Calculated properties

Experimentally, Cs2NaYCl6 (Fm-3m) has a formation enthalpy of -2.5 eV/atom (ideal cryolite (elpasolite), cubic, single crystal, 298 K, solution calorimetry with thermochemical cycle). Within r2SCAN+rVV10, elpasolite cesium sodium yttrium chloride is found to have a ΔHf of -2.54 eV/atom.
Within r2SCAN+rVV10, monoclinic PtTi2Te4 (C2/m, no. 12) is found to have a ΔHf of -0.67 eV/atom.
trigonal PbCu2SiS4 (P3121, no. 152) was studied in DFT-r2SCAN, where its ΔHf equals -0.58 eV/atom.
orthorhombic Sr2SnP2 (Pnma, no. 62) was studied in r2SCAN+rVV10, where its ΔHf equals -0.96 eV/atom.
cubic Hg3Te2Cl2 (I213, no. 199) was studied in r2SCAN+rVV10, where its ΔHf equals -0.55 eV/atom.
Within r2SCAN+rVV10, orthorhombic ZnBeTe2 (Pmn21, no. 31) is found to have a ΔHf of -0.48 eV/atom.
Within DFT-r2SCAN, TaWSi4 (F222) is found to have a ΔHf of -0.34 eV/atom.
Within DFT-r2SCAN, monoclinic LaSm3Bi8O18 (P2, no. 3) is found to have a ΔHf of -2.09 eV/atom.
Within DFT-r2SCAN, hexagonal VRhAs (P-62m, no. 189) is found to have a ΔHf of -0.59 eV/atom.
Within DFT-r2SCAN, cubic IrPtBe2 (Fm-3m, no. 225) is found to have a ΔHf of -0.74 eV/atom.
Within r2SCAN+rVV10, rhombohedral KBa3IO7 (R3m, no. 160) (spin polarisation off) is found to have a ΔHf of -1.70 eV/atom.
orthorhombic Cs2Ru3Rh3As5 (Imm2, no. 44) was studied in r2SCAN+rVV10, where its ΔHf equals -0.50 eV/atom.
tetragonal NpGe2Si (P4/mmm, no. 123) was studied in DFT-r2SCAN, where its ΔHf equals -0.30 eV/atom.
As measured, ThAl3 (P63/mmc) has a formation enthalpy of -0.289 eV/atom (298 K). Within DFT-r2SCAN, hexagonal ThAl3 (P63/mmc, no. 194) is found to have a ΔHf of -0.43 eV/atom.
tetragonal NpRh2Ge2 (I4/mmm, no. 139) was studied in DFT-r2SCAN, where its ΔHf equals -0.83 eV/atom.
Within r2SCAN+rVV10, FeBrCl (P2221) is found to have a ΔHf of -0.85 eV/atom.
YScS3 (Pnma) was studied in DFT-r2SCAN, where its ΔHf equals -2.30 eV/atom.
Within DFT-r2SCAN, hexagonal Mg6In2Sn (P-62m, no. 189) is found to have a ΔHf of -0.12 eV/atom.
CeFe2Si2 (I4/mmm) was studied in DFT-r2SCAN, where its ΔHf equals -0.51 eV/atom.
tetragonal CsAu4Sn3 (P4/mmm, no. 123) was studied in DFT-PBE, where its ΔHf equals -0.17 eV/atom.
Within DFT-r2SCAN, tetragonal Tb2Pd2Pb (P4/mbm, no. 127) is found to have a ΔHf of -0.92 eV/atom.
Within DFT-r2SCAN, monoclinic U2SiSb (C2/m, no. 12) is found to have a ΔHf of -0.50 eV/atom.
double perovskite Ba2NiMoO6 was studied in r2SCAN+U, where its ΔHf equals -2.49 eV/atom.
monoclinic InAlSb2O8 (C2/c, no. 15) was studied in DFT-r2SCAN, where its ΔHf equals -2.00 eV/atom.
trigonal rubidium hexafluorohafnate (P-3m1, no. 164) was studied in DFT-r2SCAN, where its ΔHf equals -3.72 eV/atom.
cubic Sr4P6N12Se (I-43m, no. 217) was studied in DFT-r2SCAN, where its ΔHf equals -1.12 eV/atom.
ScIrB4 (Cmmm) was studied in DFT-r2SCAN, where its ΔHf equals -0.63 eV/atom.
Within optB86b-vdW, monoclinic NbSeS2 (P21/m, no. 11) is found to have a ΔHf of -0.82 eV/atom.
antiperovskite Ca3SnO (Pm-3m) was studied in r2SCAN+rVV10, where its ΔHf equals -1.85 eV/atom.
orthorhombic NaInSnO4 (Pnma, no. 62) was studied in r2SCAN+rVV10, where its ΔHf equals -1.92 eV/atom.
Ta4WC5 (I4/m) was studied in DFT-r2SCAN, where its ΔHf equals -0.49 eV/atom.
In the lab, LaN (Fm-3m) shows a formation enthalpy of -72 kcal/mol (298 K). Within r2SCAN+rVV10, wurtzite lanthanum nitride is found to have a ΔHf of -1.54 eV/atom.